Computed values

Q: What does PBE+D3(BJ) give for Ga5P2As3 (R3m)?
A: The calculated direct band gap is 0.891 eV.
In experiments on GaAs0.6P0.4 (alloy, F-43m), the band gap is 1.91 eV (300 K).

Q: What does HSE06@PBE give for Ga2AlAsSb2 (100) (Imm2) (t_film = 4.3 Å)?
A: The calculated direct band gap is 1.366 eV.